GGA-PBEsol predicts that K3NbO8 (space group I-42m) (-1% equibiaxial strain in (110)) has a volume per atom of 14.8 Å3/atom.

GGA-PBE predicts that TiMn6Ge6 (space group P6/mmm) has a volume per atom of 14.0 Å3/atom.

GGA-PBEsol predicts that Pt2BeSi (space group Fm-3m) has a volume per atom of 12.7 Å3/atom.

MACE-MPA-0 (machine-learned potential) predicts that Sn3Sb2 (space group Pn-3m) has a volume per atom of 37.1 Å3/atom.

rigid-ion Morse (force field) predicts that Ca2ZrSnO6 (space group P4/mmm) has a volume per atom of 13.5 Å3/atom.

r²SCAN gives ScBiO3 (space group Cc) (remark: doubtful) a volume per atom of 13.8 Å3/atom. Measurements on ScBiO3 (C2) find a volume of 13.73 Å³/atom (diffraction).

GGA-PBEsol gives Ge3SnO8 (space group P2/m) a volume per atom of 10.1 Å3/atom.

PET-MAD-S 1.6 (machine-learned potential) gives Li8GeO6 (space group P63cm) a volume per atom of 9.2 Å3/atom. Experiment gives Li8GeO6 (P63cm) a volume of 9.37 Å³/atom (diffraction).

GGA-PBE gives Ba2ZnAsBi (space group Ima2) (uniaxially strained by +1.6% along [100]) a volume per atom of 35.2 Å3/atom.

PBE+D3(BJ) predicts that SnO2 (space group P63mc) has a volume per atom of 13.3 Å3/atom. Experiment gives SnO2 (P42/mnm) a volume of 11.91 Å³/atom (diffraction).

DFT-LDA predicts that Zr3CN (space group R3c) (+2% equibiaxial strain in (10-10)) has a volume per atom of 14.6 Å3/atom.

PBE+D3(BJ) gives Pt2SnTe6 (space group P-3m1) a volume per atom of 26.0 Å3/atom.